First-principles data

Within PET-OMat-S (machine-learned potential), MnRuCoGa (space group F-43m) is found to have a lowest zone-center optical phonon frequency (negative if imaginary) of 206.8 cm-1.

An atomically thin sheet of PtPd2Te3Se3 (space group R3, #146) (3-layer) was studied in DFT (LDA), where its DOS within ~0.2 eV of EF equals 0.380 states/eV per atom.

Within mBEEF, the SrMgGa4 (10-10) surface (space group P6/mmm, #191) (thickness t = 11.8 Å) (remark: doubtful) is found to have a DOS within ~0.2 eV of EF of 0.380 states/eV per atom.

Within HLE16, neutral interstitial Ba in CsBaIrH6 (space group F-43m, #216) (72-site supercell) is found to have a total spin moment per cell of 2 μB and a largest local magnetic moment (spin contribution) of 0.186 μB.

Within DFT (r2SCAN), a neutral Sb-on-As antisite (site 1 of 3) in Ga4BAs3Sb2 (space group Cm) (30-atom cell) is found to have a mean outward NN displacement Δr around the defect of 0.132 Å and a maximum change in position of a host atom of 0.137 Å.

UPtAl (space group P-62m, #189) was studied in DFT (r2SCAN), where its DOS within ~0.4 eV of EF equals 1.047 states/eV per atom, its spin polarisation near the Fermi level equals 54.95 % and its largest local magnetic moment (spin contribution) equals 2.231 μB. In experiments on UPtAl (P-62m), the ordered moment is 1.18 μB (for U, 2 K, polarised neutron diffraction in 9.6 T).

Within r²SCAN+D3(BJ), a Mo-for-Ti substitution in B2 TiRu (space group Pm-3m, #221) (sublattice concentration 1/16) is found to have a DOS within ~0.4 eV of EF of 0.347 states/eV per atom.

Within PET-OMAD-S (machine-learned potential), La2Pd6Sn (space group P-3m1) is found to have an atomic volume of 19.5 A^3/atom.

The (100) surface of Cu2HgSiS4 (space group I-42m) (13.5 Å film) was studied in DFT-PBEsol, where its electron work function equals 5.91 eV.

The (100) surface of InGaAl3P5 (space group Imm2) (7.8 Å film) was studied in hybrid DFT (HSE06), where its ⟨dNN⟩ equals 2.358 Å, its separation of the film's two opposite outermost atomic planes equals 6.657 Å and its min. internuclear distance equals 2.328 Å.

the Ca2CuFeO3Se (100) surface (space group P4/nmm, #129) (thickness t = 7.6 Å) was studied in DFT (r2SCAN), where its DOS within ~0.2 eV of EF equals 0.124 states/eV per atom, its spin polarisation near the Fermi level equals -44.15 % and its largest local magnetic moment (spin contribution) equals 3.870 μB.

A Si-for-As substitution (site 1 of 3) in Mo4As3P (space group Pm, #6) (sublattice concentration 1/12) was studied in DFT (r2SCAN), where its DOS within ~0.4 eV of EF equals 0.564 states/eV per atom.

Sr2CdBiSb (space group Cmc21) was studied in GLLB-SC, where its directionally averaged hole effective mass (harmonic mean) equals 0.147 m0.

Neutral interstitial Ni in Y4Ni3Bi8 (space group P-4m2, #115) (30-site supercell) was studied in DFT (r2SCAN), where its maximum change in position of a host atom equals 0.074 Å.

Within vdW-DF3-opt2, a P-for-Ge substitution (site 1 of 6) in SnGe11 (space group P-4m2, #115) (sublattice concentration 1/44) (remark: doubtful: it includes the strain energy of another functional's geometry) is found to have an energy of substitution of 0.37 eV.

Within DFT-PBEsol, a Cl-for-Te substitution in PdTe2 (space group Pa-3, #205) (sublattice concentration 1/16) is found to have a computed energy of the lowest unoccupied state relative to the highest occupied state of 0.000 eV.

The (100) surface of Pb5SSe3Te (space group I4mm) (8.7 Å film) was studied in DFT (r2SCAN), where its ionisation energy equals 4.70 eV.

Within hybrid DFT (HSE06), the Mg4RhAu2Ag (11-20) surface (space group R-3m, #166) (thickness t = 6.8 Å) (remark: doubtful) is found to have an electron work function of 4.13 eV.

Hf3TiAs4 (space group P3m1, #156) was studied in PET-OMat-S (machine-learned potential) (remark: without LO-TO splitting), where its top zone-centre optical mode equals 270 cm-1.

Within hybrid DFT (HSE06), a neutral V vacancy in CrVO4-type PVO4 (space group Cmcm) (36-atom cell, from the pure elements) (remark: not the ground state; doubtful: it includes the strain energy of another functional's geometry) is found to have an E_f of 8.58 eV.

La4CoCl5 (space group C2/m, #12) was studied in DFT (LDA) (remark: doubtful: it includes the strain energy of another functional's geometry), where its E_f equals -1.76 eV atom⁻¹.

A Si-for-As substitution (site 2 of 3) in In5PAs3Sb (space group C2, #5) (sublattice concentration 1/9) was studied in DFT (r2SCAN), where its lattice parameter a equals 6.137 Å, its unit-cell edge length b equals 30.94 Å, its cell parameter along the c axis equals 4.332 Å, its mean dopant–neighbour distance over the 4 closest atoms equals 2.572 Å and its relative change in volume per atom equals -0.201 %.

Within vdW-DF-cx, a Pd-for-Rh substitution in LiScRhSb (space group F-43m, #216) (sublattice concentration 1/8) is found to have a computed maximum gap around the Fermi energy of 0.819 eV and a computed energy of the lowest unoccupied state relative to the highest occupied state of 0.000 eV.

Within hybrid DFT (HSE06), the Li4BaBi2 (10-10) surface (space group R-3m, #166) (thickness t = 5.6 Å) (remark: doubtful: the cells may differ in a second way, such as a distortion that only some of them made, so their differences needn't come from the stated change) is found to have a computed minimum direct band gap of 0.938 eV.